Simulation summary

PtCu3 [P4/mmm], on the lattice of CoCu3 / PBE / D(E) averaged from about 0.2 eV below to about 0.2 eV above E_F: 0.421 states/eV per atom / Fermi-surface average of v_F: 7.111 10⁵ m/s
WC-type MoN [P-6m2] / rSCAN / D(E) averaged from about 0.2 eV below to about 0.2 eV above E_F: 0.539 states/eV per atom / Fermi-surface average of v_F: 6.362 10⁵ m/s
MoZrSi [P-62m], lattice fixed to that of ZrRuSi / r2SCAN / D(E) averaged from about 0.2 eV below to about 0.2 eV above E_F: 0.964 states/eV per atom
VNb [Cmmm] / LDA / D(E) averaged from about 0.2 eV below to about 0.2 eV above E_F: 1.598 states/eV per atom / Fermi-surface average of v_F: 4.024 10⁵ m/s
ZrSe [P63/mmc] / revPBE / D(E) averaged from about 0.2 eV below to about 0.2 eV above E_F: 0.366 states/eV per atom / Fermi-surface average of v_F: 4.140 10⁵ m/s
ZrSeTe, 2D sheet / MS2 / D(E) averaged from about 0.2 eV below to about 0.2 eV above E_F: 0.187 states/eV per atom
AlRuBi₂O₆ [Fm-3m], under 6 GPa pressure / LDA / D(E) averaged from about 0.2 eV below to about 0.2 eV above E_F: 0.441 states/eV per atom
ZnAuP₃ [C2/m], [100] axis strained by +3%, remaining dimensions unchanged / PBEsol / D(E) averaged from about 0.2 eV below to about 0.2 eV above E_F: 0.225 states/eV per atom / E_strain: 5.067 meV per atom / uniaxial stress (tension positive): 3.103 GPa
NiPt₃Ge₂Si₂ [Pm], +3% (001) biaxial strain, out-of-plane dimension fixed / PBEsol / D(E) averaged from about 0.2 eV below to about 0.2 eV above E_F: 0.277 states/eV per atom / E_strain: 29.61 meV per atom / average in-plane normal stress (+ tensile, − compressive): 10.05 GPa
bcc tungsten / PBEsol / D(E) averaged from about 0.2 eV below to about 0.2 eV above E_F: 0.452 states/eV per atom / Fermi-surface average of v_F: 8.079 10⁵ m/s / Hill shear modulus: 158.1 GPa / VRH Young's modulus: 407.9 GPa / second-order elastic constant C11: 547.0 GPa / second-order elastic constant C12: 211.4 GPa [lab value: shear modulus 162.4 GPa (polycrystal, ultrasonic interferometry with X-ray diffraction), Young's modulus 407 GPa (bcc, 293 K), C11 523.27 GPa (bcc, single crystal, 300 K, adiabatic), C12 205 GPa (cubic, single crystal, 298 K, adiabatic)]
CoIrSi₂ [Pmn2₁] / PBE / D(E) averaged from about 0.2 eV below to about 0.2 eV above E_F: 0.418 states/eV per atom
HfTa2C3 [Immm] / PBEsol / D(E) averaged from about 0.2 eV below to about 0.2 eV above E_F: 0.276 states/eV per atom
WAs2 [C2/m], +1.5% uniaxial strain along [100] / r2SCAN / D(E) averaged from about 0.2 eV below to about 0.2 eV above E_F: 0.394 states/eV per atom
MoWN₂ [Pmm2], uniaxial strain ε = -3.6% along [001] / PBEsol / D(E) averaged from about 0.2 eV below to about 0.2 eV above E_F: 0.499 states/eV per atom / Fermi-surface average of v_F: 5.679 10⁵ m/s / E_strain: 23.21 meV per atom / uniaxial stress (tension positive): -20.72 GPa
Si₂CGe [Pm], under 1.5 GPa pressure / GFN1-xTB (tight binding) / D(E) averaged from about 0.2 eV below to about 0.2 eV above E_F: 0.057 states/eV per atom
V₅CN₄ [R-3m], under biaxial strain of -1% in the (11-20) plane / PBEsol / D(E) averaged from about 0.2 eV below to about 0.2 eV above E_F: 0.716 states/eV per atom / E_strain: 3.497 meV per atom / average in-plane normal stress (+ tensile, − compressive): -6.674 GPa
gallium telluride [P6₃/mmc], lattice fixed to that of GaSe / r2SCAN+D4 / D(E) averaged from about 0.2 eV below to about 0.2 eV above E_F: 0.028 states/eV per atom
TaWS4 [P-6m2], -0.5% biaxial strain in the (0001) plane / r2SCAN / D(E) averaged from about 0.2 eV below to about 0.2 eV above E_F: 0.371 states/eV per atom
HgCdS₂ [R-3m] / LDA / D(E) averaged from about 0.2 eV below to about 0.2 eV above E_F: 0.295 states/eV per atom / Fermi-surface average of v_F: 4.328 10⁵ m/s
HfNbTi₂Si₄ [Pmmm] / TPSS (remark: doubtful: the average over energy may be far from the value at the Fermi level itself, and can even change the other way) / D(E) averaged from about 0.2 eV below to about 0.2 eV above E_F: 0.569 states/eV per atom
TaZrC₂ [R-3m] / optB88-vdW / D(E) averaged from about 0.2 eV below to about 0.2 eV above E_F: 0.285 states/eV per atom / Fermi-surface average of v_F: 7.273 10⁵ m/s
Ni₂GeSi [Pmc2₁] / PBEsol / D(E) averaged from about 0.2 eV below to about 0.2 eV above E_F: 0.278 states/eV per atom
rock-salt scandium nitride [Fm-3m], under biaxial strain of +0.8% in the (001) plane / LDA / D(E) averaged from about 0.2 eV below to about 0.2 eV above E_F: 0.030 states/eV per atom
Ru₂BaSrO₆ [Fm-3m], under 2 GPa pressure / AM05 / D(E) averaged from about 0.2 eV below to about 0.2 eV above E_F: 0.692 states/eV per atom / electron spin polarization in an energy window around E_F: 8.47 % / maximum spin magnetic moment on a single atom: 0.604 μB